Computed values

We ran PBE on La2Ni5B4 (#12) and found that its volume is 12.9 A^3/atom. In experiments on La2Ni5B4 (C2/m), the volume is 13.41 Å³/atom (diffraction). We ran PBE on YbNi3Si2 (#191) and found that its volume is 14.0 A^3/atom. We ran HSE06 on Ba5N2F4 (P3m1) and found that its volume is 22.8 A^3/atom. We ran r2SCAN+rVV10 on FeRuF6 (#150) and found that its volume is 11.8 A^3/atom. We ran PBE on Sc2CrRh5B2 (#127) and found that its volume is 13.4 A^3/atom. When it is measured, the volume is 13.33 Å³/atom (diffraction). When KAlH4 (I41/amd) is calculated with HSE06, the volume is 15.6 A^3/atom. In experiments on KAlH4 (I41/a), the volume is 15.62 Å³/atom (diffraction). We ran PBE on K2SnP2 (#72) and found that its volume is 32.3 A^3/atom. We ran r2SCAN on BeIn2S4 (I-42m) and found that its volume is 22.9 A^3/atom. When Ni2PdSe2 (#139) is calculated with r2SCAN, the volume is 15.6 A^3/atom. We ran r2SCAN on HoAlSn (Cmcm) and found that its volume is 23.2 A^3/atom. When CsGdZnSe3 (#63) is calculated with PBE, the volume is 31.8 A^3/atom. Experiment gives it a volume of 30.14 Å³/atom (153 K, diffraction). When K3MoAsF5 (#12) is calculated with r2SCAN+U, the volume is 20.0 A^3/atom.